Simulation summary

formula, symmetry, functional, result, measured
GeO₂PbSr₆, Cmcm, r2SCAN, calculated least direct gap 0.25 eV, -
ordered RbScTe₁.₅S₀.₅, R3m, r2SCAN+rVV10, calculated least direct gap 1.28 eV, -
SSn, Pmn2₁, HSE06+D3, calculated least direct gap 1.19 eV; calculated band gap with spin-orbit coupling 1.08 eV; density 5.07 g/cm³; energy above competing phases 74 meV/atom, "SSn (Pnma): density 5.08 g/cm³ (288 to 298 K); SSn (orthorhombic (GeS-type, Pnma)): band gap 1.16 eV (single crystal, 20 K, x-polarised optical absorption); SSn (orthorhombic, Pnma): smallest direct gap 1.3 eV (approximate)"
LaBS3, Pna21, HSE06, calculated least direct gap 3.49 eV, band gap 3.18 eV
F₄Pd, Fdd2, HSE06, calculated least direct gap 3.01 eV, -
AgCuIn₂Se₂Te₂, C2, HSE06, calculated least direct gap 0.78 eV; calculated band gap with spin-orbit coupling 0.61 eV, -
ordered Rb₀.₅Na₀.₅LuO₂, P6̄m2, HSE06, calculated least direct gap 5.22 eV; calculated band gap with spin-orbit coupling 5.17 eV, -
Ca₂O₅Sc₂, Pnma, HSE06, calculated least direct gap 5.39 eV, -